DFT results

We ran PBEsol on Ba2LiScO4 (No. 123) and found that its electron effective mass is 0.50 m₀. When cubic indium arsenide (No. 216) (-2% biaxial strain in the (001) plane) is calculated with PBEsol (remark: doubtful: the smearing may have much effect on the result; without LO-TO splitting), the highest Γ-point phonon frequency is 215 cm⁻¹. In the lab, unstrained InAs (F-43m) shows a highest zone-centre phonon of 221.8 cm⁻¹ (polycrystal, 295 K, micro-Raman). We ran LDA on TaPtSe4 (No. 12) (at 3 GPa) and found that its density of states within about 0.2 eV of the Fermi energy is 0.572 states/eV per atom. When B3 zinc oxide (+3% uniaxial strain along [111]) is calculated with HSE06@PBE, the calculated E_g is 2.36 eV. As measured, unstrained ZnO (zinc blende, F-43m) has a band gap of 3.27 eV. When Zn3SSe2 (No. 63) is calculated with PBE, the crystallographic density D_x is 3.852 g/cm³, the average nearest-neighbor distance is 2.359 angstrom, the lattice constant a is 4.012 angstrom, the b-axis length is 6.949 angstrom, the lattice parameter c is 23.88 angstrom and the average Zn-site bond length (first coordination sphere) is 2.465 angstrom. When Fe2Co2Ni (No. 107) is calculated with PBEsol, the volume per atom is 10.8 A^3/atom. When Ge3Si3N8 (No. 5) (+2.4% biaxial strain in the (010) plane) is calculated with PBE, the volume per atom is 10.9 A^3/atom. We ran PBEsol on CaHfNi4Si4 (No. 12) (+1% uniaxial strain along [100]) and found that its calculated E_g is 0.00 eV. When NiCd4 (No. 229) is calculated with WC (remark: doubtful), the density of states within about 0.2 eV of the Fermi energy is 0.351 states/eV per atom. When Fe3Co3Cd2C2 (No. 99) is calculated with PBEsol, the crystallographic density D_x is 8.963 g/cm³, the average nearest-neighbor distance is 2.052 angstrom, the lattice constant a is 3.801 angstrom, the lattice parameter c is 7.607 angstrom and the mean distance between the cadmium site and the 12 closest atoms is 2.688 angstrom. We ran PBE on rhombohedral antimony (+2.4% uniaxial strain along [0001]) (remark: doubtful: the k-mesh, or the interpolation on it, may be too coarse) and found that its density of states within about 0.2 eV of the Fermi energy is 0.077 states/eV per atom. When Hf2Pb3C3Sn2 (No. 160) (at 6 GPa) is calculated with PBE, the density of states within about 0.2 eV of the Fermi energy is 0.514 states/eV per atom. When O3-NaScO2 (No. 166) (+3% biaxial strain in the (0001) plane) is calculated with PBEsol, the volume per atom is 12.2 A^3/atom. In experiments on unstrained NaScO2 (R-3m), the volume is 11.77 Å³/atom (diffraction). We ran r2SCAN on AgSrLaTeO6 (No. 216) and found that its calculated minimum direct energy gap is 0.736 eV. When InAlBi2 (No. 38) is calculated with r2SCAN, the density of states within about 0.2 eV of the Fermi energy is 0.361 states/eV per atom, the Fermi velocity averaged over the Fermi surface is 9.067 10⁵ m/s, the polycrystalline shear modulus in the Voigt-Reuss-Hill approximation is 22.87 GPa, the E_Hill is 58.01 GPa, the ν (Hill average) is 0.268 and the longitudinal wave speed c_L in a polycrystal is 2.969 km/s. When Al2NP (No. 156) (+6.75% shear strain between [0001] and [1-100]) is calculated with PET-OMat-S (machine-learned potential), the strain energy E_s is 10.37 meV atom⁻¹ and the τ is 3.280 GPa. We ran PBE on SiGe (No. 51) (+2.4% uniaxial strain along [001]) and found that its volume per atom is 22.2 A^3/atom. We ran PBE on SnSi2Ge3 (No. 119) (+1.2% shear strain between [100] and [001]) and found that its average nearest-neighbor distance is 2.481 angstrom, its minimum distance from Ge to its nearest neighbors is 2.449 angstrom and its distance from Ge to its farthest first-shell neighbor is 2.632 angstrom. When Sb2CO5 (Imm2) (at 3 GPa) is calculated with LDA, the calculated minimum direct energy gap is 1.210 eV. When BAlN2 (No. 187) is calculated with PBE, the electron effective mass is 0.55 m₀. When HfTa2W2C5 (Imm2) is calculated with r2SCAN, the volume per atom is 11.0 A^3/atom. We ran PBE+D3(BJ) on Bi2Te2S (R-3m) (+1.6% biaxial strain in the (0001) plane, other dimensions held) and found that its average nearest-neighbor distance is 3.029 angstrom, its minimum distance from Bi to its nearest neighbors is 3.013 angstrom and its distance from Bi to its farthest first-shell neighbor is 3.052 angstrom. When PbSi7C8 (No. 156) (at 20 GPa) is calculated with PBEsol (remark: without LO-TO splitting), the highest Γ-point phonon frequency is 1018 cm⁻¹. We ran vdW-DF-cx on La2CH2 (No. 119) and found that its volume per atom is 25.3 A^3/atom. We ran r2SCAN on Sr5MoV4O15 (No. 12) and found that its net magnetic moment μ is 0.24 μB/atom. When cubic BTO (No. 221) is calculated with PBEsol, the polycrystalline shear modulus in the Voigt-Reuss-Hill approximation is 116.5 GPa, the E_Hill is 287.1 GPa, the C11 is 314.7 GPa, the C12 is 110.5 GPa and the C44 is 127.2 GPa. Experimentally, it has a Young's modulus of 120 GPa (cubic, ceramic, above Tc), a C11 of 214 GPa (cubic), a C12 of 140 GPa (cubic) and a C44 of 119 GPa (cubic). Experimentally, BaTiO3 (tetragonal, P4mm) has a shear modulus of 67 GPa (polycrystal, 293 K). When Pt3NiSi4 (No. 6) (-1% biaxial strain in the (001) plane) is calculated with PBE, the lattice constant a is 5.448 angstrom, the b-axis length is 3.535 angstrom, the lattice parameter c is 6.004 angstrom, the crystallographic density D_x is 10.86 g/cm³, the average nearest-neighbor distance is 2.388 angstrom and the minimum distance from Ni to its nearest neighbors is 2.361 angstrom. We ran LDA on Cr2Nb2C3Si (No. 156) (+0.5% biaxial strain in the (0001) plane) and found that its density of states within about 0.4 eV of the Fermi energy is 0.735 states/eV per atom, its spin polarisation near the Fermi level is 14.37 %, its max. atomic spin moment m_s is 1.142 μ_B, its strain energy E_s is 0.555 meV atom⁻¹ and its mean in-plane stress σ_∥ (positive = tensile) is 1.885 GPa. When 4H-silicon carbide (No. 186) (+3% biaxial strain in the (0001) plane, other dimensions held) is calculated with PBE, the calculated E_g is 2.05 eV. Experimentally, unstrained SiC (4H, P63mc) has a band gap of 3.26 eV (below 5 K). We ran LDA on LiFeS2 (P-3m1) and found that its volume per atom is 13.3 A^3/atom. When sodium aurate (No. 164) is calculated with MACE-MPA-0 (machine-learned potential), the lowest zone-center optical phonon frequency (negative if imaginary) is -274.3 cm⁻¹. We ran LDA on BaSrHfZrO6 (F-43m) (remark: doubtful: it includes the strain energy of another functional's geometry) and found that its relative energy vs. P4/nmm ordering is 3.686 meV atom⁻¹.